Simulation summary

At the DFT-PBE level, zincblende mercury selenide shows a mean atomic volume of 30.7 Å^3/atom. In experiments on it, the volume is 28.15 Å³/atom (diffraction).